Simulation summary

According to PBEsol, InScY$_{2}$Na$_{4}$S$_{8}$ (C2/m) (+1% biaxial strain in the (100) plane) has a volume per atom of 21.5 Å³/atom.

According to r²SCAN, ordered Hf$_{0.8}$Zr$_{0.2}$Co (P4/mmm) has a volume per atom of 15.9 Å³/atom.

At the PET-MAD-S 1.6 (machine-learned potential) level, MoBa$_{3}$O$_{6}$ (C2/m) shows a volume per atom of 16.9 Å³/atom.

At the AM05 level, SnTi$_{2}$P (P6$_{3}$/mmc) shows a volume per atom of 17.5 Å³/atom.

Experimentally, WN (P-6m2) has a volume of 10.23 Å³/atom (diffraction). According to HSE03, delta-tungsten mononitride (P$\bar{6}$m2) has a volume per atom of 10.1 Å³/atom.

According to rev-vdW-DF2, vanadium(IV) selenide (R3m) has a volume per atom of 19.6 Å³/atom.

According to r²SCAN, GaPdMg$_{2}$O$_{6}$ (R3) has a volume per atom of 10.1 Å³/atom.

According to rVV10, Pb$_{4}$H$_{6}$Cl$_{10}$Si$_{4}$ (P$\bar{1}$) (at 4.5 GPa) has a volume per atom of 19.8 Å³/atom.

According to PBEsol, Al$_{2}$Co$_{2}$IrFeTi$_{2}$ (P$\bar{4}$m2) has a volume per atom of 12.5 Å³/atom.

According to r²SCAN, NiCa$_{2}$O$_{4}$ (I4/mmm) (spins alternating (001) planes) has a volume per atom of 11.4 Å³/atom.

According to PBEsol, Ta2V3W (R-3m) (+2% biaxial strain in the (11-20) plane) has a volume per atom of 15.5 Å³/atom.

At the OFR2 level, MgCd2O3 (P3m1) shows a volume per atom of 14.8 Å³/atom.

At the PET-MAD-S 1.6 (machine-learned potential) level, SnZnPb$_{2}$Te$_{4}$ (P4/mmm) shows a volume per atom of 31.9 Å³/atom.

At the r2SCAN+D3(BJ) level, C$_{2}$H$_{6}$IN (Pbca) shows a volume per atom of 12.3 Å³/atom.

According to r²SCAN, CaCu2Al (R-3m) has a volume per atom of 19.3 Å³/atom.

According to PET-MAD-S 1.6 (machine-learned potential), GaNi$_{3}$ (I4/mmm) (+0.75% uniaxial strain along [110]) has a volume per atom of 11.1 Å³/atom.

At the r²SCAN level, Nb5Ag2 (I4/mmm) (+1.2% biaxial strain in the (110) plane) shows a volume per atom of 18.0 Å³/atom.

At the PBEsol level, Hg$_{6}$Mg$_{2}$Sr (Immm) (+3.6% biaxial strain in the (001) plane) shows a volume per atom of 24.8 Å³/atom.

In the lab, unstrained AuIn2 (Fm-3m) shows a volume of 22.91 Å³/atom (diffraction). According to r²SCAN, AuIn2 (Pnma) (-1% biaxial strain in the (010) plane) has a volume per atom of 22.4 Å³/atom.

At the r²SCAN level, Al$_{5}$In$_{2}$As$_{4}$P$_{3}$ (R3m) (at 2 GPa) shows a volume per atom of 22.7 Å³/atom.

According to vdW-DF-cx, antifluorite magnesium methanide (-1% uniaxial strain along [111]) has a volume per atom of 13.9 Å³/atom.

At the PET-OMat-S (machine-learned potential) level, V2SiGe (Pmc21) shows a volume per atom of 13.9 Å³/atom.

At the r²SCAN level, Pb$_{2}$SnO$_{4}$ (Pmc2$_{1}$) shows a volume per atom of 18.3 Å³/atom.

According to PBEsol, PbGa$_{5}$Sr$_{5}$ (P$\bar{6}$m2) has a volume per atom of 27.0 Å³/atom.

At the LDA level, manganese aluminum (Pm$\bar{3}$m) shows a volume per atom of 12.0 Å³/atom.

At the PBEsol level, FePdO$_{2}$ (R$\bar{3}$m) (remark: doubtful) shows a volume per atom of 10.2 Å³/atom.

At the r2SCAN+D3(BJ) level, carbon diselenide (Pnma) shows a volume per atom of 29.2 Å³/atom.

At the r²SCAN level, Ir$_{4}$Sb$_{4}$TeS$_{3}$ (R3) shows a volume per atom of 19.7 Å³/atom.

According to MACE-MPA-0 (machine-learned potential), Bi$_{2}$SnCd (Fm$\bar{3}$m) has a volume per atom of 28.7 Å³/atom.

According to GFN1-xTB (tight binding), PbPd$_{7}$ (Fm$\bar{3}$m) has a volume per atom of 16.4 Å³/atom.

Experiment gives C10H12N2O8S2 (P-1) at ambient pressure a volume of 10.53 Å³/atom (diffraction). At the r2SCAN+rVV10 level, C$_{10}$H$_{12}$N$_{2}$O$_{8}$S$_{2}$ (P$\bar{1}$) (at 0.5 GPa) shows a volume per atom of 9.7 Å³/atom.

According to LDA, CsCl-type strontium monotelluride (at 2 GPa) has a volume per atom of 30.1 Å³/atom.